At the r²SCAN level, orthorhombic TaB (space group Cmcm) (under uniaxial strain of +0.75% in the [001] direction) shows a lattice constant a of 3.270 Å, a length of lattice vector b of 8.676 Å, a unit cell dimension c of 3.179 Å, a calculated density of 14.12 g/cm^3, an average nearest-neighbor distance of 2.150 Å and a shortest Ta–neighbor distance in the first coordination shell of 2.397 Å. In the lab, TaB (Cmcm) shows a = 3.275, b = 8.66, c = 3.153 Å (on the paper's own axes). In the lab, unstrained TaB (orthorhombic, Cmcm) shows a density of 14.29 g/cm³ (X-ray density).
According to PBEsol, Nb3Zn (space group Pm-3m) (on the lattice of Zr3Zn) (remark: without LO-TO splitting) has a maximum zone-center phonon frequency (no LO-TO splitting) of 157 cm-1.
At the r²SCAN level, triclinic Al2CdSeTe3 (space group P1) (+3% strain along [010], no Poisson relaxation) shows a static dielectric constant κ of 9.5.
At the r2SCAN+rVV10 level, orthorhombic MnCa2O3 (space group Immm) shows a total magnetic moment per atom of 0.57 μB/atom.